Computed values

compound  symmetry  system  functional  remark  result  experiment
Ba2ZrTiO6  Fm-3m  +3% uniaxial strain along [001], other dimensions held  DFT (LDA)  doubtful  hole effective mass (harmonic mean over directions) 1.222 m_e  -
Sn5C7Si4  P3m1  -  PET-OMAD-S (machine-learned potential)  -  volume 14.6 Å^3/atom  -
HfTi3O8  Cm  at 5 GPa  GFN1-xTB (tight binding)  -  electron effective mass m* 1.91 m_e  -
LiGaCl4  C2/m  -1.5% uniaxial strain along [010]  PBE+D3(BJ)  -  computed lowest direct bandgap 3.266 eV  -
Ga3PAs2  P3m1  -  PET-OMat-S (machine-learned potential)  -  formation energy from the elements -0.35 eV/atom  -
CaAl2Si2  P-3m1  -  vdW-DF-C09  -  volume 20.8 Å^3/atom  volume = 21.11 Å³/atom (diffraction)
Sc3InN4  Cmmm  +2% uniaxial strain along [001]  DFT (PBE)  -  computed lowest direct bandgap 0.750 eV  -
Y5Al3O12  P-1  -  DFT (PBE)  -  computed electronic band gap 5.19 eV  -
Zr3NbTi4Si8  Pmm2  +0.8% biaxial strain in the (010) plane  DFT (PBE)  -  maximum first-shell Ti–neighbour separation r_max 3.010 Å; strain along the (010) plane normal -0.787 %  -
marcasite-type RuAs2  -  -0.75% uniaxial strain along [010]  SevenNet-l3i5 (machine-learned potential)  -  softest optical mode frequency at q = 0 (negative if unstable) 83.29 cm-1  -
Co2Ni2Cu4Al7  P3m1  -3.6% biaxial strain in the (0001) plane, other dimensions held  DFT (PBE)  doubtful  total energy per atom referenced to zero strain 39.09 meV per atom  -
Ba2Cu3O4Cl2  I4/mmm  -  DFT (LDA)  -  volume 18.1 Å^3/atom  volume = 19.10 Å³/atom (diffraction)
Sc2InYN4  P4/mmm  -  LDA (VWN)  -  computed lowest direct bandgap 0.190 eV  -
beta-CrPO4  -  -  DFT (r2SCAN)  not the ground state  a-axis length 5.169 Å; b lattice parameter 7.776 Å; unit-cell parameter c 6.146 Å; theoretical density 3.951 g/cc; avg. NN distance r_NN 1.599 Å; shortest P–neighbor distance in the first coordination shell 1.503 Å  a = 5.165, b = 7.75, c = 6.131 Å (on the paper's own axes)
NbVO5  Cm  -  DFT (PBEsol)  -  shortest O–neighbor distance in the first coordination shell 1.602 Å; maximum first-shell O–neighbour separation r_max 2.161 Å  -
NbSiC2  P3m1  -0.75% uniaxial strain along [1-100]  DFT (PBEsol)  -  N(E) within ~0.4 eV of E_F 0.412 states/eV per atom; total energy per atom referenced to zero strain 0.657 meV per atom; longitudinal stress in uniaxial tension (+) or compression (−) -2.150 GPa  -
4H-SiC  -  +1% uniaxial strain along [0001], other dimensions held  DFT (PBEsol)  -  avg. NN distance r_NN 1.888 Å; shortest Si–neighbor distance in the first coordination shell 1.887 Å; maximum first-shell Si–neighbour separation r_max 1.908 Å  -
ScInN2  P4/mmm  +1% uniaxial strain along [001]  DFT (r2SCAN)  -  softest optical mode frequency at q = 0 (negative if unstable) 158.5 cm-1  -
In3GaAlSb5  Cm  -  DFT (PBE)  -  a-axis length 15.17 Å; b lattice parameter 4.571 Å; unit-cell parameter c 11.21 Å; theoretical density 5.155 g/cc; avg. NN distance r_NN 2.748 Å; lattice parameter β (conventional cell) 119.5 degrees  -
Cd7SeSTe5  Cm  -  DFT (r2SCAN)  -  computed lowest direct bandgap 0.927 eV  -
Ti3Ni3Ga2B  Amm2  -  SevenNet-l3i5 (machine-learned potential)  doubtful: it relaxed to a cell whose proportions differ from the given one's by over 8%  G_Hill 46.24 GPa; isotropic Young's modulus in the Voigt–Reuss–Hill (VRH) scheme 125.4 GPa  -
CaOsO3  I4/mcm  +1.5% uniaxial strain along [110]  PET-MAD-S 1.6 (machine-learned potential)  -  volume 11.7 Å^3/atom  -
InGa3Se3S  P3m1  +3% uniaxial strain along [1-100]  r²SCAN+rVV10  -  total energy per atom referenced to zero strain 5.777 meV per atom; longitudinal stress in uniaxial tension (+) or compression (−) 2.457 GPa  -
NaGaSeTe  P4mm  -  DFT (r2SCAN)  doubtful  N(E) within ~0.2 eV of E_F 0.351 states/eV per atom  -